Task: estimate the r2SCAN, Reuss's bound at 300 K result for Ta5N6 (P63/mcm).
Answer: r2SCAN-calculated K_Reuss at room temperature 299.7 GPa
Experiment gives it a bulk modulus of 287 GPa (powder, synchrotron XRD in a diamond anvil cell to 41 GPa).

Q: What does r2SCAN, Reuss's bound at 300 K give for Al1 Fe4 Y1 (#216)?
A: The r2SCAN-calculated K_Reuss at room temperature is 94.9 GPa.

Q: What does r2SCAN, Reuss's bound at 300 K give for Ac1 Al1 O3 (#221)?
A: The r2SCAN-calculated K_Reuss at room temperature is 193.8 GPa.

Q: What does r2SCAN, Reuss's bound at 300 K give for B4 Dy1 Ir6 (#191)?
A: The r2SCAN-calculated K_Reuss at room temperature is 243.1 GPa.

Task: estimate the r2SCAN, Reuss's bound at 300 K result for Nb1 Pd2 (#71).
Answer: r2SCAN-calculated K_Reuss at room temperature 200.2 GPa

Task: estimate the r2SCAN, Reuss's bound at 300 K result for Ca3 Li4 N6 Si2 (#12).
Answer: r2SCAN-calculated K_Reuss at room temperature 99.4 GPa

Q: What does r2SCAN+rVV10, Reuss's bound at 300 K give for Nb3 Se2 Te4 (#12)?
A: The r2SCAN-calculated K_Reuss at room temperature is 29.8 GPa.

Task: estimate the r2SCAN, Reuss's bound at 300 K result for Al1 K1 Te2 (#140).
Answer: r2SCAN-calculated K_Reuss at room temperature 18.1 GPa

Task: estimate the r2SCAN, Reuss's bound at 300 K result for ordered Sn₀.₇₅Si₀.₂₅O₂ (#71).
Answer: r2SCAN-calculated K_Reuss at room temperature 204.8 GPa

Q: What does r2SCAN, Reuss's bound at 300 K give for Ni1 Sn1 (#194)?
A: The r2SCAN-calculated K_Reuss at room temperature is 118.9 GPa.

Q: What does r2SCAN, Reuss's bound at 300 K give for Nb3 Rh1 (#223)?
A: The r2SCAN-calculated K_Reuss at room temperature is 208.0 GPa.

Q: What does r2SCAN, Reuss's bound at 300 K give for Ga1 O3 Si1 (#162)?
A: The r2SCAN-calculated K_Reuss at room temperature is 147.7 GPa.

Task: estimate the r2SCAN, Reuss's bound at 300 K result for Al1 C2 Ti4 (#63).
Answer: r2SCAN-calculated K_Reuss at room temperature 162.5 GPa

Q: What does r2SCAN, Reuss's bound at 300 K give for Fe5 Pd7 (#123)?
A: The r2SCAN-calculated K_Reuss at room temperature is 169.1 GPa.

Task: estimate the r2SCAN, Reuss's bound at 300 K result for Co1 Fe1 Si2 (#4).
Answer: r2SCAN-calculated K_Reuss at room temperature 218.3 GPa

Q: What does r2SCAN, Reuss's bound at 300 K give for ε-FeSi (P213)?
A: The r2SCAN-calculated K_Reuss at room temperature is 183.5 GPa.
As measured, it has a bulk modulus of 176 GPa (B20, single crystal, single-crystal X-ray diffraction).

Task: estimate the r2SCAN, Reuss's bound at 300 K result for monoclinic AlNbO₄.
Answer: r2SCAN-calculated K_Reuss at room temperature 187.2 GPa

Q: What does r2SCAN+rVV10, Reuss's bound at 300 K give for Bi2 Pb1 Te4 (#166)?
A: The r2SCAN-calculated K_Reuss at room temperature is 26.8 GPa.
In experiments on it, the bulk modulus is 41.5 GPa (powder, synchrotron X-ray diffraction in a diamond anvil cell).

Task: estimate the r2SCAN, Reuss's bound at 300 K result for HfZr7 (Immm).
Answer: r2SCAN-calculated K_Reuss at room temperature 93.7 GPa

Task: estimate the r2SCAN, Reuss's bound at 300 K result for Al1 B2 (#191).
Answer: r2SCAN-calculated K_Reuss at room temperature 175.8 GPa
In experiments on it, the bulk modulus is 170 GPa.

Task: estimate the r2SCAN, Reuss's bound at 300 K result for Al1 Cu2 S3 (#9).
Answer: r2SCAN-calculated K_Reuss at room temperature 82.5 GPa

Q: What does r2SCAN, Reuss's bound at 300 K give for C2 Re1 Y2 (#62)?
A: The r2SCAN-calculated K_Reuss at room temperature is 124.1 GPa.

Task: estimate the r2SCAN, Reuss's bound at 300 K result for Hf3Co4Si4 (Immm).
Answer: r2SCAN-calculated K_Reuss at room temperature 172.5 GPa

Task: estimate the r2SCAN, Reuss's bound at 300 K result for Co2 Fe5 (#166).
Answer: r2SCAN-calculated K_Reuss at room temperature 188.5 GPa